Simulation summary

| Formula | Symmetry | Case | Functional | Remark | Result | lab value |
|---|---|---|---|---|---|---|
| manganese telluride (Mn2Te3) | R-3 | - | PET-OMat-S (machine-learned potential) | - | bulk modulus 36 GPa | - |
| Al2PAs | P-4m2 | (001) in-plane biaxial strain of +2.4% | DFT-PBE | - | lowest optical-branch frequency at the BZ center (negative for an imaginary mode) 124.4 cm-1 | - |
| ZrNiSi4 | R-3m | - | DFT-PBEsol | - | atomic volume 15.4 A^3/atom | - |
| cesium silver scandium fluoride (Cs2AgScF6) | Fm-3m | lattice parameters set to Cs2AgGaF6 values | DFT-PBE | - | polycrystalline shear modulus in the Voigt-Reuss-Hill approximation 17.58 GPa; Young's modulus (Voigt–Reuss–Hill average) 47.74 GPa; single-crystal elastic constant C11 84.38 GPa; single-crystal elastic constant C12 41.70 GPa; single-crystal elastic constant C44 15.44 GPa | - |
| rock-salt indium mononitride | Fm-3m | pressurized to 6 GPa | GFN1-xTB (tight binding) | without LO-TO splitting | highest Γ-point phonon frequency 280 cm-1 | InN (F-43m): highest zone-centre phonon 457 cm⁻¹ (film, Raman scattering) |
| gold bismuth telluride (AuBiTe2) | P3m1 | - | PET-OMat-S (machine-learned potential) | - | atomic volume 37.8 A^3/atom | - |
| α-VNaO2 | - | - | DFT-PBE | not the ground state | largest atomic spin magnetic moment 1.484 μB | VNaO2 (C2/m): ordered moment 0.98 μB (powder, for V) |
| In2SeS | P-3m1 | - | PBE+D3(BJ) | - | computed bandgap 0.58 eV | - |
| scandium orthoniobate (ScNbO4) | P-4m2 | - | DFT-PBEsol | doubtful | electron effective mass 0.59 m0 | - |
| cesium silver yttrium chloride (Cs2AgYCl6) | Fm-3m | +2% biaxial strain in (001), no Poisson relaxation | DFT (LDA) | - | computed bandgap 3.38 eV | - |
| α-cristobalite silicon(IV) oxide | P4_12_12 | uniaxially strained by -1% along [001] | Vashishta (force field) | - | E(ε) − E(0) 0.118 meV/atom; axial stress under uniaxial loading (tensile positive) -0.253 GPa | - |
| lanthanum lutetium aluminum oxide (La2LuAlO6) | C2/m | uniaxially strained by +0.8% along [001] | DFT (r2SCAN) | - | atomic volume 12.8 A^3/atom | - |
| cobalt monotelluride (CoTe) | P6_3/mmc | lattice parameters set to CrTe values | DFT (r2SCAN) | - | net magnetization 0.94 Bohr magnetons per atom | - |
| Si2GeN4 | P2_1/m | uniaxially strained by -1% along [100] | DFT (LDA) | - | directionally averaged hole effective mass (harmonic mean) 1.125 m0; E(ε) − E(0) 0.919 meV/atom; axial stress under uniaxial loading (tensile positive) -2.575 GPa | - |
| zinc indium lead oxide (ZnIn2PbO6) | P-6m2 | lattice parameters set to ZnIn2SnO6 values | DFT-PBE | - | computed bandgap 0.00 eV | - |
| lithium silver chloride (LiAgCl2) | R-3m | - | DFT (r2SCAN) | - | atomic volume 19.2 A^3/atom | - |
| CdZnAsBr | R3m | on the lattice of CdZnAsI | r2SCAN0 | - | computed lowest direct band-gap energy E_dir 0.840 eV | - |
| strontium cadmium iridium oxide (Sr3CdIrO6) | R-3c | +1.6% biaxial strain in (0001), no Poisson relaxation | DFT (LDA) | doubtful | mean density of states in a window of roughly ±0.4 eV centred on E_F 0.364 states/eV per atom; degree of spin polarisation around E_F -31.25 %; E(ε) − E(0) 5.773 meV/atom | - |
| indium aluminum antimonide (InAl5Sb6) | P31m | - | PBEsol+D3 | - | atomic volume 30.0 A^3/atom | - |
| intermetallic MnFe2Pt3 | P4/mmm | - | PET-OMat-S (machine-learned potential) | - | single-crystal elastic constant C44 95.17 GPa | - |
| tantalum zirconium niobium nitride (Ta3Zr2NbN3) | Cm | +1.5% biaxial strain in (001), no Poisson relaxation | DFT (r2SCAN) | - | mean density of states in a window of roughly ±0.2 eV centred on E_F 0.322 states/eV per atom; E(ε) − E(0) 10.93 meV/atom; average in-plane stress (tensile positive) 8.094 GPa | - |
| zirconium tantalum aluminum carbide (ZrTaAlC) | P-6m2 | - | DFT-PBE | - | atomic volume 15.7 A^3/atom | - |
| CdPO3 | R3 | - | DFT-PBEsol | doubtful | electron effective mass 1.53 m0 | - |
| AlHO2 | - | ultrathin sheet | DFT-PBE | - | computed bandgap 3.53 eV | - |
| Zn3GeO4 | Cm | pressurized to 6 GPa | DFT-PBEsol | doubtful | lattice parameter a 5.482 angstrom; cell length c 6.664 angstrom; average distance from each atom to its closest neighbor 1.925 angstrom; distance from oxygen to the closest atom in its first coordination shell 1.888 angstrom; distance from oxygen to the furthest atom in its first coordination sphere 2.133 angstrom | - |
| wurtzite MgO | P63mc | - | DFT (r2SCAN) | - | atomic volume 11.8 A^3/atom | MgO (Fm-3m): volume 9.35 Å³/atom (300 K, diffraction) |
| Sn3GeSi2N8 | Pm | (001) in-plane biaxial strain of +0.75% | DFT-PBE | - | distance from tin to the furthest atom in its first coordination sphere 2.095 angstrom; relative change in the (001) interplanar spacing -0.610 % | - |
| lithium zirconium oxide (Li8ZrO6) | R-3 | - | DFT-PBEsol | - | atomic volume 8.8 A^3/atom | - |
| sodium tin molybdenum oxide (Na2SnMoO6) | R-3 | - | PET-OMat-S+D3(BJ) (machine-learned potential) | - | single-crystal elastic constant C44 37.64 GPa | - |
| tungsten molybdenum oxide (W3MoO12) | Pmm2 | - | PET-OMAD-S (machine-learned potential) | - | lowest optical-branch frequency at the BZ center (negative for an imaginary mode) -136.8 cm-1 | - |
| gallium aluminum antimonide (GaAlSb2) | P-4m2 | - | DFT-PBE | - | lowest optical-branch frequency at the BZ center (negative for an imaginary mode) 59.09 cm-1 | - |
| cesium platinum selenide (CsPt2Se3) | R-3m | - | DFT-PBE | - | computed lowest direct band-gap energy E_dir 1.025 eV | - |